DFT results

Crystal & Space group & System & Theory & Remark & Result & experiment \\
\hline
strontium & #229 & - & DFT-r2SCAN & - & density of states within about 0.2 eV of the Fermi level 1.563 states/eV per atom; mean Fermi velocity 2.863 10⁵ m/s & - \\
La2GaTe(001) surface & #63 & 8.7 Å thick film & mBEEF & - & work function 2.94 eV & - \\
W2Ga2Al7 & - & (010) surface slab, ~12 Å thick, indexed on the ordered crystal's axes & BEEF-vdW & - & density of states within about 0.2 eV of the Fermi level 0.518 states/eV per atom & - \\
Zr3Ti3GeSi2 & P-62m & - & DFT-PBEsol & - & elastic constant C33 201.0 GPa; elastic constant C44 106.7 GPa; Poisson's ratio (Hill average) 0.250; longitudinal speed of sound in a polycrystal 6.707 km/s; transverse speed of sound in a polycrystal 3.874 km/s; elastic Debye temperature 494.8 K & - \\
Hf3NbPt4Ge4 & Pm & - & DFT-r2SCAN & - & volume 16.5 Å³ per atom & - \\
LuRhSn(10-10) surface & #189 & 19.5 Å thick film & DFT-PBEsol & - & surface energy 1.57 J/m² & - \\
tantalum dioxide & #88 & substitutional vanadium on the Ta site, substitution level 1/8 & DFT-HSE06 & doubtful: the moment doesn't fit the electron count, so bands are partly filled on this k-mesh & computed widest gap near the Fermi level 2.319 eV; computed gap between filled and empty levels 0.000 eV; net spin moment of the cell 2.75 μB; largest spin moment on one atom 2.534 μB & TaO2 (P42/mnm): band gap = 0.3 eV (film, spectroscopic ellipsometry) \\
Ba2Mg3Al & #166 & - & DFT-HSE06 & - & density of states within about 0.4 eV of the Fermi level 0.653 states/eV per atom & - \\
Sr8PtBi5 & #82 & neutral Vac_Sr (3-fold site), periodic cell with 28 atoms & r2SCAN+SOC & - & density of states within about 0.4 eV of the Fermi level 0.282 states/eV per atom & - \\
Ti2RhNiSb2 & #160 & neutral Vac_Ni, relative to the pure elements, supercell of 24 atoms & DFT-r2SCAN & - & formation energy 0.82 eV & - \\
In7Al & Fm-3m & - & r2SCAN+SOC & doubtful & density of states within about 0.4 eV of the Fermi level 0.541 states/eV per atom & - \\
Rb2PdBr4Cl2(101) surface & #139 & 11.8 Å thick film & DFT-PBEsol & - & ionization potential 6.04 eV & - \\
Mn4CuS8 & F-43m & (001) surface, 13.8 Å film & DFT-r2SCAN & not the ground state & mean distance to the nearest neighbour 2.309 Å; distance between the film's outermost nuclei 12.46 Å; shortest distance between two atoms 2.255 Å & - \\
Ti2VSi2 & #127 & - & PET-MAD-S 1.6 (machine-learned potential) & - & volume 14.5 Å³ per atom & - \\
yttrium disilicide(10-11) surface & #191 & 15.7 Å thick film & DFT-r2SCAN & - & computed band gap 0.00 eV & bulk YSi2 (phase not stated): band gap = 0 eV (metallic, no gap) \\
gunningite (H2ZnSO5) & - & neutral Vac_H, periodic cell with 36 atoms & DFT-r2SCAN & - & net spin moment of the cell 1 μB; largest spin moment on one atom 0.288 μB & - \\